Computed values

## Mo2FeCoIr4 (space group Pmmm), 2 + 2 superlattice
DFT-HSE06 results
theoretical band gap: 0.00 eV

## lithium yttrium copper phosphide (LiYCu2P2) (space group P-3m1, No. 164)
DFT-r2SCAN results
theoretical band gap: 0.00 eV

## GeSi3 (space group I-42d)
revPBE0 results
theoretical band gap: 1.80 eV

## Ca6SnGeO2 (space group P4/mmm, No. 123), 1/1 superlattice
DFT-HSE06 results
theoretical band gap: 0.47 eV

## intermetallic Rh3Mg2In (space group P4/mmm, No. 123)
HSE12 results
theoretical band gap: 0.00 eV

## cerium iridium silicide (CeIrSi) (space group I4_1md, No. 109)
DFT-HSE06 results
theoretical band gap: 0.00 eV

## ordered PbSe0.5S0.5 (space group P-3m1, No. 164), 3/3 superlattice
DFT-HSE06 results
theoretical band gap: 0.80 eV
experimental value: PbSe0.5S0.5 (alloy, Fm-3m): band gap = 0.33 eV (300 K)

## ZrSe2 (space group R3m)
HISS results
theoretical band gap: 0.85 eV
experimental value: ZrSe2 (1T, P-3m1): band gap = 1.1 eV

## intermetallic WRe4Al (space group F-43m, No. 216)
DFT-HSE06 results
theoretical band gap: 0.00 eV

## Hf2Nb2C2SeS (space group P-6m2, No. 187), 1/1 superlattice
DFT-HSE06 results
theoretical band gap: 0.00 eV

## aluminum telluride (AlTe) (space group Fm-3m, No. 225)
DFT-PBEsol results
theoretical band gap: 0.00 eV

## rubidium copper silver phosphide (Rb4CuAgP2) (space group Amm2, No. 38), 2/2 superlattice
M08-HX results
theoretical band gap: 3.29 eV